Calculated properties

- orthorhombic Ra2Nb2O7 (Cmc21): DFT-r2SCAN average volume per atom 16.0 Å^3/atom
- monoclinic Sr3(SeO3)2Cl2 (C2): DFT-r2SCAN average volume per atom 18.8 Å^3/atom
- orthorhombic V3CP (Cmcm): DFT-r2SCAN average volume per atom 11.2 Å^3/atom
- tetragonal Ti2TaPd (P4/mmm): DFT-r2SCAN average volume per atom 16.4 Å^3/atom
- PdOsAs2Se2 (P21): r2SCAN+rVV10 average volume per atom 18.1 Å^3/atom
- SrCaZnBiAs (Cmc21): DFT-HSE06 average volume per atom 28.9 Å^3/atom
- EuNbO3 (Pm-3m): DFT-r2SCAN average volume per atom 13.1 Å^3/atom; vs lab value: EuNbO3 (Imma): volume 12.92 Å³/atom (90 K, diffraction)
- Tc6RuRh (P-6m2): DFT-r2SCAN average volume per atom 14.0 Å^3/atom
- cubic ScTi3CN3 (Pm-3m): DFT-r2SCAN average volume per atom 10.0 Å^3/atom
- fluorite-type TmH2: DFT-r2SCAN average volume per atom 10.8 Å^3/atom; vs lab value: volume 10.99 Å³/atom (diffraction)
- SnBrF (Ama2): DFT-r2SCAN average volume per atom 27.6 Å^3/atom
- monoclinic Zn2Pt3O8 (P2/m): DFT-r2SCAN average volume per atom 11.7 Å^3/atom